Simulation summary

formula  space group  system  method  remark  result  experiment
FeGe₂ (iron digermanide)  P4/mmm  spins alternating (110) planes  MS0  -  net magnetic moment μ 0.00 μ_B/atom  -
InPbSb (indium lead antimonide)  P6₃mc  -3% biaxial strain in the (0001) plane  TM  -  atomic volume 29.2 A^3/atom  -
intermetallic Ba₄CuAuBi₂  P4/mmm  -  HSE12s  -  calculated E_g^dir 0.845 eV; orientationally averaged effective hole mass (harmonic average) 0.143 m_0  -
YRu  Pm-3m  -  AM05  -  atomic volume 18.9 A^3/atom  -
NaLiZnO₂ (sodium lithium zinc oxide)  P3m1  -  GGA-PBEsol  -  average electron effective mass 0.27 m_0  -
CBrF₃ (bromotrifluoromethane)  Cmc2₁  on the lattice of CClF3  LDA  -  calculated E_g^dir 5.013 eV  -
C₂H₁₈CdN₂O₁₂S₂  P1̄  at 1 GPa  HSE06+D3(BJ)  -  calculated E_g^dir 6.728 eV; orientationally averaged effective hole mass (harmonic average) 3.409 m_0  -
face-centered cubic platinum  -  -  GGA-PBEsol  -  elastic modulus C44 78.57 GPa; ν_VRH 0.394; longitudinal sound speed in the polycrystalline material 4.201 km s⁻¹; transverse sound velocity v_t of the polycrystalline aggregate 1.756 km s⁻¹; Debye temperature derived from elastic moduli 240.0 K  C44 = 76.5 GPa (fcc), Poisson's ratio = 0.396, longitudinal speed of sound = 3.96 km/s (298 K), transverse speed of sound = 1730 m/s (293 K), Debye temperature = 234 K (bulk value, not surface)
Zr3TiC2Sn2  P3m1  +2.4% uniaxial strain along [11-20]  mTASK  -  average DOS within approximately ±0.2 eV of the Fermi level 0.374 states/eV per atom  -
CsSnBiBr6  P312  -  r²SCAN  -  ΔH_f -1.24 eV per atom  -
Hg5Zn2Te7  R-3m  -  BEEF-vdW  doubtful: it includes the strain energy of another functional's geometry  ΔH_f 0.04 eV per atom  -
ZnGeTe  P3m1  on the lattice of HgGeTe  HSE06  -  calculated band-gap energy 0.00 eV  -